DFT results

In2TeO [R-3m] by SevenNet-0 (machine-learned potential) (remark: without LO-TO splitting) => maximum zone-center phonon frequency (no LO-TO splitting) 143 cm-1
GaBAs2 [R3m] by GGA-PBEsol (remark: without LO-TO splitting) => maximum zone-center phonon frequency (no LO-TO splitting) 638 cm-1
Sr3HfTi2O9 [P-3m1], +1.5% biaxial strain in the (0001) plane by GGA-PBEsol (remark: without LO-TO splitting) => maximum zone-center phonon frequency (no LO-TO splitting) 829 cm-1
Mn2ZrSnO6 [R3] by MACE-MPA-0 (machine-learned potential) (remark: without LO-TO splitting) => maximum zone-center phonon frequency (no LO-TO splitting) 667 cm-1
B6N5Sb [R32] by rVV10 (remark: without LO-TO splitting) => maximum zone-center phonon frequency (no LO-TO splitting) 1399 cm-1
Cs2HgF4 [I4/mmm], -1.5% biaxial strain in the (001) plane by DFT-LDA (remark: without LO-TO splitting) => maximum zone-center phonon frequency (no LO-TO splitting) 415 cm-1
cubic GaP, +2.4% biaxial strain in the (001) plane, other dimensions held by GGA-PBE (remark: without LO-TO splitting) => maximum zone-center phonon frequency (no LO-TO splitting) 325 cm-1; vs measured: unstrained GaP (F-43m): highest zone-centre phonon = 366 cm⁻¹ (300 K, infrared reflectivity)
Al3PAsSb [Imm2] by r2SCAN meta-GGA (remark: without LO-TO splitting) => maximum zone-center phonon frequency (no LO-TO splitting) 410 cm-1
lonsdaleite (C) by PW91 (remark: without LO-TO splitting) => maximum zone-center phonon frequency (no LO-TO splitting) 1294 cm-1; vs measured: C (diamond, Fd-3m): highest zone-centre phonon = 1332 cm⁻¹ (single crystal, T2g, Raman)
K2PtBr4 [P4/mmm] by GGA-PBE (remark: without LO-TO splitting) => maximum zone-center phonon frequency (no LO-TO splitting) 220 cm-1; vs measured: highest zone-centre phonon = 232 cm⁻¹ (vibrational spectroscopy)
HfTa3Si2Ge2 [Pm] by PET-MAD-S 1.6 (machine-learned potential) (remark: without LO-TO splitting) => maximum zone-center phonon frequency (no LO-TO splitting) 393 cm-1
InGa2As3 [P3m1], -0.8% biaxial strain in the (10-10) plane by GGA-PBEsol (remark: without LO-TO splitting) => maximum zone-center phonon frequency (no LO-TO splitting) 258 cm-1
ordered GaP0.5As0.5 [P3m1] by GGA-PBEsol (remark: without LO-TO splitting) => maximum zone-center phonon frequency (no LO-TO splitting) 350 cm-1
HfSSe [P2_1/m], +0.8% uniaxial strain along [001] by r2SCAN+rVV10 (remark: without LO-TO splitting) => maximum zone-center phonon frequency (no LO-TO splitting) 312 cm-1
Bi2O3 [R-3c] by SevenNet-0 (machine-learned potential) (remark: without LO-TO splitting) => maximum zone-center phonon frequency (no LO-TO splitting) 478 cm-1
PbSiGe2 [P-4m2] by MACE-MPA-0 (machine-learned potential) (remark: without LO-TO splitting) => maximum zone-center phonon frequency (no LO-TO splitting) 291 cm-1
PtIrGe [F-43m] by PET-OMat-S (machine-learned potential) (remark: without LO-TO splitting) => maximum zone-center phonon frequency (no LO-TO splitting) 234 cm-1
h-BN, -0.8% uniaxial strain along [11-20] by GFN1-xTB (tight binding) (remark: without LO-TO splitting) => maximum zone-center phonon frequency (no LO-TO splitting) 1278 cm-1; vs measured: unstrained BN (hexagonal, P63/mmc): highest zone-centre phonon = 1370 cm⁻¹ (Lorentz oscillator parameters from literature infrared data)
Zr3Nb2WN6 [Cmmm] by PET-OMat-S (machine-learned potential) (remark: without LO-TO splitting) => maximum zone-center phonon frequency (no LO-TO splitting) 538 cm-1
MoS2, sheet by GGA-PBEsol (remark: without LO-TO splitting) => maximum zone-center phonon frequency (no LO-TO splitting) 473 cm-1
Th3Si2 [P4/mbm], -2% biaxial strain in the (100) plane by SevenNet-l3i5 (machine-learned potential) (remark: without LO-TO splitting) => maximum zone-center phonon frequency (no LO-TO splitting) 325 cm-1
Ga3Al2NSb4 [Imm2] by PET-OMAD-S (machine-learned potential) (remark: without LO-TO splitting) => maximum zone-center phonon frequency (no LO-TO splitting) 373 cm-1
ordered InSb0.25P0.75 [P-43m] by GFN1-xTB (tight binding) (remark: without LO-TO splitting) => maximum zone-center phonon frequency (no LO-TO splitting) 326 cm-1
HfZrTiN3 [P3m1] by PET-OMat-S (machine-learned potential) (remark: without LO-TO splitting) => maximum zone-center phonon frequency (no LO-TO splitting) 541 cm-1
CaF2-type NiSi2 by rSCAN (remark: without LO-TO splitting) => maximum zone-center phonon frequency (no LO-TO splitting) 330 cm-1
Pb3Si [P6_3mc] by GGA-PBE (remark: without LO-TO splitting) => maximum zone-center phonon frequency (no LO-TO splitting) 253 cm-1
rock-salt SrSe [Fm-3m], -1.2% uniaxial strain along [001] by GGA-PBEsol (remark: without LO-TO splitting) => maximum zone-center phonon frequency (no LO-TO splitting) 150 cm-1; vs measured: unstrained SrSe (Fm-3m): zone-centre TO phonon = 141 cm⁻¹
FeF2 [P42/mnm] by GGA-PBEsol (remark: doubtful: the cells may differ in a second way, such as a distortion that only some of them made, so their differences needn't come from the stated change; without LO-TO splitting) => maximum zone-center phonon frequency (no LO-TO splitting) 450 cm-1; vs measured: highest zone-centre phonon = 496 cm⁻¹ (polarized Raman scattering at room temperature)
Al3PAs2 [Imm2] by GGA-PBEsol (remark: without LO-TO splitting) => maximum zone-center phonon frequency (no LO-TO splitting) 417 cm-1
ordered In0.5Al0.5P0.5As0.5 [Pmn2_1] by PET-OMat-S (machine-learned potential) (remark: without LO-TO splitting) => maximum zone-center phonon frequency (no LO-TO splitting) 393 cm-1
ordered In0.5Ga0.5S [P-6m2] by PBE+D3 (remark: without LO-TO splitting) => maximum zone-center phonon frequency (no LO-TO splitting) 337 cm-1
La2FeAlO6 [P4/mmm] by SevenNet-0 (machine-learned potential) (remark: without LO-TO splitting) => maximum zone-center phonon frequency (no LO-TO splitting) 646 cm-1